DFT results

H1 K1 O3 Si1 (space group Cmce, no. 64) by r²SCAN+rVV10 → volume 12.7 Å³ per atom [experiment: volume 13.10 Å³/atom (diffraction)]